Computed values

Crystal, Symmetry, Case, measured, Method, Remark, Top optical phonon [cm⁻¹]
defect zinc-blende Si₃P₄, -, -, "Si3P4 (P-43m): highest zone-centre phonon = 494 cm⁻¹ (nanostructure, infrared absorption)", PBEsol, without LO-TO splitting, 506
Ag₂HgGeS₃Se, Cm, -, -, LDA, without LO-TO splitting, 364
MoNiAl2, Fm-3m, "+3% biaxial strain in the (001) plane, other dimensions held", -, PBEsol, without LO-TO splitting, 297
Zn2SnSiN4, I-4, +2% biaxial strain in the (001) plane, -, PBEsol, without LO-TO splitting, 763